{"formula": "MnPS3", "sg": "#12", "case": "+2.25% axial strain along [010] at fixed cross-section", "xc": "r2SCAN+rVV10", "magnetization M [Bohr magnetons per atom]": 0.00}
{"formula": "Co2RbF6", "sg": "#74", "xc": "r²SCAN", "magnetization M [Bohr magnetons per atom]": 0.05}
{"formula": "spinel Cr2ZnO4", "case": "biaxial ε_∥ = -2.4%, (001) plane", "xc": "r2SCANh", "remark": "not the ground state", "magnetization M [Bohr magnetons per atom]": 0.86}
{"formula": "MnH2O2", "sg": "#164", "case": "in the MgH2O2 lattice", "xc": "rev-vdW-DF2", "magnetization M [Bohr magnetons per atom]": 1.00}
{"formula": "Pt2Co3Mn3", "sg": "#115", "case": "under uniaxial strain of +1% in the [001] direction", "xc": "PBEsol", "magnetization M [Bohr magnetons per atom]": 1.78}
{"formula": "MnCuB8", "sg": "C2/m", "case": "at 6 GPa", "xc": "PBEsol", "magnetization M [Bohr magnetons per atom]": 0.05}
{"formula": "L21 Ru2MnSi", "xc": "PBEsol", "remark": "not the ground state", "magnetization M [Bohr magnetons per atom]": 0.75}
{"formula": "Fe3LaSi2", "sg": "#191", "case": "biaxial ε_∥ = -2.4%, (0001) plane", "xc": "PBE", "magnetization M [Bohr magnetons per atom]": 0.00}
{"formula": "FeS", "sg": "#216", "xc": "PBEsol", "magnetization M [Bohr magnetons per atom]": 0.23}
{"formula": "PtFe2Os", "sg": "#123", "xc": "PBEsol", "magnetization M [Bohr magnetons per atom]": 0.00}
{"formula": "Heusler SnMnNi2", "case": "biaxial ε_∥ = +0.8%, (111) plane", "xc": "LDA", "magnetization M [Bohr magnetons per atom]": 0.93, "experimental value": "unstrained SnMnNi2 (L21, Fm-3m): saturation moment per atom 1.05 μB (spontaneous magnetisation at 4.2 or 5 K)"}
{"formula": "ReNiGe", "sg": "F-43m", "xc": "PBE", "magnetization M [Bohr magnetons per atom]": 0.43}
{"formula": "ScGdTe2", "sg": "#166", "case": "under uniaxial strain of +1.6% in the [1-100] direction", "xc": "PBE", "magnetization M [Bohr magnetons per atom]": 1.68}
{"formula": "VTi2ZrN4", "sg": "P2/m", "case": "+2% biaxial strain in the (010) plane", "xc": "WC", "magnetization M [Bohr magnetons per atom]": 0.09}
{"formula": "FeNi", "sg": "#12", "case": "biaxial ε_∥ = +1.5%, (100) plane", "xc": "PBEsol", "magnetization M [Bohr magnetons per atom]": 1.65, "experimental value": "unstrained Fe0.5Ni0.5 (alloy, Fm-3m): saturation moment per atom 1.65 μB (magnetisation)"}
{"formula": "FeCo", "sg": "#221", "case": "under uniaxial strain of +1% in the [111] direction", "xc": "RPBE", "magnetization M [Bohr magnetons per atom]": 2.28, "experimental value": "unstrained Fe0.5Co0.5 (Pm-3m): saturation moment per atom 2.42 μB (magnetization)"}